2H-InAs | PET-OMAD-S (machine-learned potential) | G_VRH 24.30 GPa | VRH-averaged elastic modulus E 63.13 GPa | elastic tensor component C11 86.46 GPa | elastic tensor component C12 39.99 GPa | elastic tensor component C13 29.87 GPa | elastic tensor component C33 98.68 GPa [experimental value: InAs (F-43m): shear modulus = 28 GPa, Young's modulus = 76 GPa (polycrystal)]
ordered Hf0.5Zr0.5O2 (P-4m2, #115), -1.5% biaxial strain in the (100) plane | WC | average volume per atom 10.8 Å3/atom
TaNbO5 (Pmm2), -1% uniaxial strain along [001] | PBE | average volume per atom 12.8 Å3/atom
ordered Hg0.25Zn0.75S (P3m1, #156), -0.75% biaxial strain in the (0001) plane | PBE | hole effective mass m_h* harmonically averaged over directions 0.421 m0 | E_strain 1.049 meV atom⁻¹ | average in-plane stress (tensile positive) -0.888 GPa
Cu (Fm-3m, #225) | SevenNet-0 (machine-learned potential) | G_VRH 37.86 GPa | VRH-averaged elastic modulus E 104.4 GPa | elastic tensor component C11 175.9 GPa | elastic tensor component C12 126.6 GPa | elastic tensor component C44 50.51 GPa [experimental value: shear modulus = 46 GPa (fcc), Young's modulus = 124 GPa (wire), C11 = 168.4 GPa (cubic, single crystal, 298 K), C12 = 121 GPa (fcc, single crystal), C44 = 75 GPa (single crystal, 300 K)]
BaLi2 (P6/mmm) | PBE+D3(BJ) | average volume per atom 35.3 Å3/atom
LaFe3Sn2 (P6/mmm), +0.8% biaxial strain in the (0001) plane | PBE | electronic DOS in a window of about ±0.2 eV centered on the Fermi energy 0.991 states/eV per atom | near-E_F spin polarization -19.39 % | maximum local spin moment 2.361 μB | E_strain 1.217 meV atom⁻¹ | average in-plane stress (tensile positive) 1.402 GPa
marcasite FeS2, +2% biaxial strain in the (001) plane | GW (G₀W₀@PBEsol) (remark: doubtful: the step to a band edge, which was taken from another method's bands, may not hold here) | computed E_g (direct) 1.247 eV
ZrNbN2 (P4/mmm, #123), -3.6% biaxial strain in the (110) plane | SevenNet-l3i5 (machine-learned potential) | average volume per atom 11.1 Å3/atom
ordered Ba0.5Sr0.5Si2 (P2/m, #10), +0.75% biaxial strain in the (010) plane | LDA | electronic DOS in a window of about ±0.2 eV centered on the Fermi energy 0.262 states/eV per atom | E_strain 0.928 meV atom⁻¹ | average in-plane stress (tensile positive) 0.874 GPa
TaHfTe4 (P2/m, #10) | PBE+D3(BJ) | crystal density 8.996 g/cc | mean nearest-neighbour (NN) spacing 2.813 Å | a 6.504 Å | b lattice parameter 3.752 Å | unit-cell parameter c 6.580 Å | β (conventional cell) 90.08 deg
wurtzite CuCl (P63mc, #186), +1.6% uniaxial strain along [1-100], other dimensions held | GFN1-xTB (tight binding) | m_e* 0.41 m0 [experimental value: unstrained CuCl (F-43m): electron mass = 0.43 m_e (experimental value from a literature table)]
PbSnSSe (Pmm2, #25), +4.5% shear strain between [010] and [100] | PBEsol (remark: without LO-TO splitting) | highest Γ-point phonon frequency 139 1/cm
ordered Ge0.25Si0.75C (P3m1, #156) | GFN1-xTB (tight binding) | computed E_g (direct) 3.427 eV
B5NP4 (Cm, #8) | PBE+D3(BJ) | hole effective mass m_h* harmonically averaged over directions 0.299 m0
hexagonal BN, -1.5% biaxial strain in the (0001) plane | rev-vdW-DF2 | E_strain 14.26 meV atom⁻¹ | average in-plane stress (tensile positive) -17.37 GPa
ZnTe2O5 (Pbcn, #60) | r2SCAN | lowest optical phonon frequency at Γ (imaginary shown as negative) 38.23 1/cm
ordered Hf0.5Zr0.5N (P4/mmm, #123) | PBEsol | crystal density 10.69 g/cc | mean nearest-neighbour (NN) spacing 2.260 Å | a 3.199 Å | unit-cell parameter c 4.520 Å | ⟨d_NN⟩ (Zr site, 6-fold coordination) 2.261 Å
A15 Zr3Au (Pm-3n, #223) | PBEsol | crystal density 9.665 g/cc | mean nearest-neighbour (NN) spacing 2.804 Å | a 5.448 Å | ⟨d_NN⟩ (Au site, 12-fold coordination) 3.046 Å [experimental value: a = 5.482 Å (A15)]
InN (P-6m2), at 3 GPa | PET-OMat-S (machine-learned potential) | enthalpy difference with respect to wurtzite 501.3 meV atom⁻¹
InVS2Se2 (P-6m2, #187) | PBE | electronic DOS in a window of about ±0.2 eV centered on the Fermi energy 0.645 states/eV per atom | near-E_F spin polarization -36.79 % | maximum local spin moment 0.593 μB
TaW2MoS8 (Pmm2, #25) | PBEsol (remark: doubtful: it includes the strain energy of another functional's geometry) | formation energy -0.98 eV atom⁻¹
AlWMo (Imm2, #44), at 16 GPa | r2SCAN | electronic DOS in a window of about ±0.2 eV centered on the Fermi energy 0.536 states/eV per atom | avg. Fermi velocity v_F 5.591 10⁵ m/s
Li3Cr2Fe2O8 (C2/m, #12) | PBE+U | formation energy -2.07 eV atom⁻¹
HfTi5C3N3 (Cm, #8) | rSCAN (remark: doubtful: it includes the strain energy of another functional's geometry) | formation energy -1.55 eV atom⁻¹
ordered In0.5Ga0.5S0.5Se0.5 (P-6m2, #187), -1.5% biaxial strain in the (0001) plane | PET-OMAD-S+D3(BJ) (machine-learned potential) | E_strain 3.613 meV atom⁻¹ | average in-plane stress (tensile positive) -1.669 GPa
InAl2As2Sb (P3m1, #156) | r2SCAN | elastic tensor component C33 126.0 GPa | elastic tensor component C44 28.99 GPa | Poisson's ratio ν_H in the Hill approximation 0.266 | empirical Vickers hardness estimate 5.048 GPa | polycrystalline longitudinal sound velocity 4.792 km/s | aggregate shear-wave velocity V_S 2.705 km/s
Mg2Cd4S3Se3 (P3m1, #156), at 2 GPa | LDA | hole effective mass m_h* harmonically averaged over directions 0.359 m0
Li5PS4Cl2 (Amm2, #38), +1% biaxial strain in the (001) plane | PBEsol | average volume per atom 18.3 Å3/atom
SrNb2C2 (P2/m, #10) | r2SCAN | electronic DOS in a window of about ±0.2 eV centered on the Fermi energy 0.461 states/eV per atom
InPbI3 (Cmcm) | PET-MAD-S 1.6 (machine-learned potential) | lowest optical phonon frequency at Γ (imaginary shown as negative) 14.53 1/cm
ordered MoS0.5Te1.5 (P3m1, #156), -1% biaxial strain in the (0001) plane | rev-vdW-DF2 | a 3.403 Å | unit-cell parameter c 13.68 Å | crystal density 7.344 g/cc | mean nearest-neighbour (NN) spacing 2.626 Å | minimum first-shell coordination distance d_min of Mo 2.448 Å | largest Mo–ligand distance in the first coordination shell 2.728 Å